DFT results

PdIn₃ (Immm, no. 71)
functional: DFT (PBEsol)
formation energy per atom: -0.24 eV atom⁻¹

Ca₁₂GdAl₁₄ (C2/m, no. 12)
functional: PBE+U
magnetic moment per atom: 0.28 μB per atom

GeSb₂Se₄, 2D sheet
functional: r²SCAN+rVV10
remark: doubtful
E_vac − E_VBM: 4.94 eV

ordered Hf₀.₅Zr₀.₅O₂ (P2₁/m, no. 11)
functional: PBEsol0
calculated direct band gap: 6.688 eV

Ba2LaRuO6 (C2/m)
functional: DFT (PBEsol)
cell volume per atom: 15.4 Å3/atom
expt.: Ba2LaRuO6 (P-1): volume = 15.59 Å³/atom (diffraction)

In2GaP3 (P3m1)
functional: GFN1-xTB (tight binding)
C44: 26.40 GPa

RbCuO (I4/mmm, no. 139), input structure in space group I4/mmm
functional: DFT (PBEsol)
cell volume per atom: 21.4 Å3/atom
expt.: volume = 22.04 Å³/atom (diffraction)

In6GaAlN8 (Pm), -1% biaxial strain in the (001) plane
functional: DFT (PBE)
largest Al–ligand distance in the first coordination shell: 2.034 Å
ε⊥ (normal to the (001) plane): 0.646 %

GeSi₄C₇ (P6̄, no. 174)
functional: GFN1-xTB (tight binding)
remark: doubtful: it relaxed to a cell whose proportions differ from the given one's by over 8%
wavenumber of the lowest-lying optical phonon at the Brillouin zone centre (negative if imaginary): -113.8 cm⁻¹

Ba₂SrHf₃O₉ (P4/mmm, no. 123)
functional: DFT (PBEsol)
electron effective mass: 0.46 m_0

Sr₂CaTi₂O₇ (I4mm, no. 107), +1.5% biaxial strain parallel to (100)
functional: rigid-ion Morse (force field)
cell volume per atom: 13.0 Å3/atom

Nb₃Co₃GeSi₂ (P6̄2m, no. 189)
functional: DFT (PBE)
a-axis length: 6.247 Å
c-axis lattice parameter: 3.689 Å